[GGA-PBE] CoWP in Pnma: unit-cell parameter a = 5.789 Å, cell parameter along the b axis = 3.754 Å, cell parameter along the c axis = 6.744 Å, density = 12.41 g/cm^3, average nearest-neighbor distance = 2.252 Å, average distance d_avg from W to the 15 nearest atoms = 2.766 Å
[GGA-PBEsol] InAl2As3 in P3m1: unit-cell parameter a = 4.113 Å, cell parameter along the c axis = 10.07 Å
[GGA-PBEsol] LiCu2Cd in P6_3/mmc: unit-cell parameter a = 4.220 Å, cell parameter along the c axis = 7.581 Å, density = 7.001 g/cm^3, average nearest-neighbor distance = 2.495 Å, minimum atomic pair distance r_min = 2.442 Å
[rVV10] WSSe in P-6m2: unit-cell parameter a = 3.279 Å, cell parameter along the c axis = 12.84 Å, density = 8.188 g/cm^3, average nearest-neighbor distance = 2.508 Å, average distance d_avg from W to the 6 nearest atoms = 2.508 Å
[r²SCAN] AlIn in P4/mmm (remark: doubtful: the k-mesh, or the interpolation on it, may be too coarse): unit-cell parameter a = 3.205 Å, cell parameter along the c axis = 4.145 Å
[GGA-PBE] ZrN in I4/mmm, -0.75% biaxial strain in the (001) plane: unit-cell parameter a = 3.224 Å, cell parameter along the c axis = 4.612 Å
[rev-vdW-DF2] FeS in P4/nmm: unit-cell parameter a = 3.571 Å, cell parameter along the c axis = 4.974 Å [experimental value: a = 3.68 Å]
[PBE+D3(BJ)] MgBr2 in C2/m: unit-cell parameter a = 6.606 Å, cell parameter along the b axis = 3.814 Å, cell parameter along the c axis = 6.264 Å, density = 3.875 g/cm^3, average nearest-neighbor distance = 2.670 Å, average distance d_avg from Br to the 3 nearest atoms = 2.670 Å [experimental value: MgBr2 (trigonal, P-3m1): density = 3.72 g/cm³]
[GGA-PBE] Al6As5P in Cm: unit-cell parameter a = 6.972 Å, cell parameter along the b axis = 12.08 Å, cell parameter along the c axis = 6.972 Å, density = 3.405 g/cm^3, average nearest-neighbor distance = 2.442 Å, β angle of the conventional unit cell = 109.5 °
[PBE+D3(BJ)] TiMoSe2Te2 in P-6m2, Br_Se, (0001) biaxial strain ε_∥ = -0.8% (ordered-cell indexing), 1 of 8 sublattice sites: unit-cell parameter a = 3.381 Å, cell parameter along the c axis = 13.32 Å, mean dopant–neighbour distance over the 3 closest atoms = 2.622 Å, ΔV_atom/V_atom = -0.291 %
[GGA-PBEsol] ZnSnO3 in C2/m: unit-cell parameter a = 12.85 Å, cell parameter along the b axis = 3.234 Å, cell parameter along the c axis = 6.060 Å, density = 6.309 g/cm^3, average nearest-neighbor distance = 1.957 Å, β angle of the conventional unit cell = 104.0 °
[GGA-PBE] hexagonal Li3Sb in P63/mmc: unit-cell parameter a = 4.679 Å, cell parameter along the c axis = 8.325 Å, density = 3.000 g/cm^3, average nearest-neighbor distance = 2.702 Å, minimum atomic pair distance r_min = 2.702 Å [experimental value: a = 4.701, c = 8.309 Å (α, Na3As type, high-temperature modification), density = 2.98 g/cm³ (α, Na3As type, X-ray density)]